Calculated properties

1. Lu16O23 [P1]: DFT (r2SCAN) volume 14.3 Å³/atom
2. Al$_{2}$Ca$_{5}$Si$_{2}$N$_{8}$ [Pbcn]: DFT (r2SCAN) volume 12.9 Å³/atom
3. Ca$_{5}$Si$_{3}$ [P6$_{3}$/mcm]: DFT (r2SCAN) volume 27.7 Å³/atom; vs measured: Ca5Si3 (I4/mcm): volume = 27.13 Å³/atom (diffraction)
4. ordered W$_{0.375}$Mo$_{0.625}$ [Pmm2]: DFT (r2SCAN) volume 15.7 Å³/atom
5. Cs3W2Si2N8 [I-42d]: DFT (r2SCAN) volume 18.7 Å³/atom
6. AlAgI$_{3}$Br [Pnma]: r2SCAN+rVV10 volume 37.5 Å³/atom
7. hexagonal gallium monosulfide: r2SCAN+rVV10 volume 21.6 Å³/atom; vs measured: volume = 21.57 Å³/atom (diffraction)
8. In$_{3}$LuO$_{6}$ [P1]: DFT (r2SCAN) volume 13.3 Å³/atom
9. TaK$_{3}$Se$_{4}$ [Ama2]: r2SCAN+rVV10 volume 34.2 Å³/atom
10. KBeVO4 [I-4]: DFT (r2SCAN) volume 15.0 Å³/atom
11. SnK$_{2}$CsBS$_{5}$ [P$\bar{1}$]: r2SCAN+rVV10 volume 28.1 Å³/atom
12. ordered MgTe$_{0.8}$Se$_{0.2}$ [R$\bar{3}$m]: HSE06+D3 volume 23.5 Å³/atom
13. Bi$_{13}$InPd$_{7}$ [R3]: DFT (r2SCAN) volume 26.0 Å³/atom
14. ReAlGe [Cmcm]: DFT (r2SCAN) volume 14.3 Å³/atom
15. MgLi$_{4}$O$_{3}$ [Imm2]: hybrid DFT (HSE06) volume 9.4 Å³/atom
16. GaCuLa$_{2}$O$_{6}$ [P2$_{1}$/c]: DFT (r2SCAN) volume 11.7 Å³/atom
17. yttrium hexaboride [Pm$\bar{3}$m]: DFT (r2SCAN) volume 9.8 Å³/atom
18. AlAu$_{2}$Ir$_{2}$Mn [P4mm]: DFT (r2SCAN) volume 15.1 Å³/atom
19. Pa$_{2}$O$_{4}$F [R$\bar{3}$m]: DFT (r2SCAN) volume 14.1 Å³/atom
20. SmSrNaO$_{3}$ [Imm2]: DFT (r2SCAN) volume 15.5 Å³/atom
21. TiMn$_{2}$O$_{5}$ [Cmc2$_{1}$]: hybrid DFT (HSE06) volume 11.3 Å³/atom
22. Sc$_{2}$Lu$_{2}$Si$_{2}$C [I4/mmm]: DFT (r2SCAN) volume 19.7 Å³/atom
23. RhLaSe$_{3}$ [Pnma]: r2SCAN+rVV10 volume 22.0 Å³/atom
24. HfTi2CN2 [Immm]: DFT (r2SCAN) volume 10.5 Å³/atom